First-principles data

With r²SCAN+rVV10, we obtain for AlInCdTe<sub>4</sub> [I-4] a formation energy per atom of -0.5 eV atom⁻¹. Calculations on lead bismuth oxybromide [Cmcm] with DFT-HSE06 yield a cell volume per atom of 21 Å^3/atom. Calculations on Al<sub>3</sub>CuPd<sub>2</sub> [P-3m1] with DFT-r2SCAN yield a photon-energy span of the hyperbolic band of 0.00 eV, a CIELAB chroma of 2, a lightness in CIE L*a*b* colour space of 73, an a* value of -1, a b* component in CIE L*a*b* color space of -2 and a minimum plasma frequency over polarization directions of 5.91 eV. Calculations on Nb<sub>4</sub>Ag<sub>2</sub>O<sub>11</sub> [Cc] with GW (G₀W₀@r²SCAN) yield a calculated bandgap of 3.8 eV. Experimentally, Nb4Ag2O11 (R3c) has a band gap of 3.1 eV. With DFT-r2SCAN, we obtain for AlGa<sub>2</sub>Zr [I4/mmm] an electrical resistivity of a square nanowire 8 nm wide at 300 K (r2SCAN) of 24.9 μΩ·cm. With DFT-r2SCAN, we obtain for NaSb(BO3)2 [R-3] a calculated density of 4.07 g/cm3, a formation energy with respect to competing phases of -33 meV atom⁻¹ and an atomization energy per atom of 5.51 eV atom⁻¹. Calculations on thorium diarsenide [Pnma] with r²SCAN+rVV10 yield a magnetic moment per atom of 0.0 μB per atom. With r²SCAN+rVV10, we obtain for Nb4C2SCl2 [R3m] a formation energy per atom of -1.1 eV atom⁻¹. Calculations on MnCuKSe<sub>2</sub> [I-4m2] with r²SCAN+rVV10 yield a formation energy per atom of -0.9 eV atom⁻¹. With r²SCAN+rVV10, we obtain for BiCsCl<sub>2</sub>F<sub>2</sub> [Cmcm] (remark: without LO-TO splitting) a highest Γ-point phonon frequency of 551 cm⁻¹. With r²SCAN+rVV10, we obtain for HfCaTl<sub>2</sub>S<sub>4</sub> [C2/c] a highest hole effective mass in any crystal direction of 0.66 m_e, an energy separation between the highest and second-highest valence bands at the VBM k-point of 0.97 eV, a closest approach in energy of the next band to the lowest conduction band in the vicinity of the CBM of 0.00 eV and a smallest separation ΔE<sub>min</sub> to the next band for near-edge hole states of 0.87 eV. With DFT-r2SCAN, we obtain for ReMo<sub>4</sub>P<sub>5</sub> [P-6m2] a formation energy per atom of -0.6 eV atom⁻¹.